Within DFT (PBE), potassium tantalate (Pm-3m, cubic) ((111)-plane biaxial strain: +0.8%) (remark: without LO-TO splitting) is found to have an ω_max(Γ) of 499 cm-1. When unstrained KTaO3 (Pm-3m) is measured, the highest zone-centre phonon is 546 cm⁻¹ (single crystal, 300 K, hyper-Raman scattering).
Within PET-OMat-S (machine-learned potential), Ag5CuSn2 (Pm, monoclinic) (under +2.25% shear between [001] and [010]) is found to have a strain energy per atom of 0.486 meV/atom and a shear stress τ of 0.386 GPa.
Sc3AlN4 (P-43m) was studied in DFT (r2SCAN) (remark: without LO-TO splitting), where its ω_max(Γ) equals 639 cm-1.
Within DFT (PBEsol), MgCAg3 (Pm-3m, cubic) is found to have a mean density of states in a window of roughly ±0.2 eV centred on EF of 0.167 states/eV per atom, an intraband plasma frequency ωp (isotropic average) of 5.328 eV and a direction-averaged ρλ of 17.61 10⁻¹⁶ Ω m².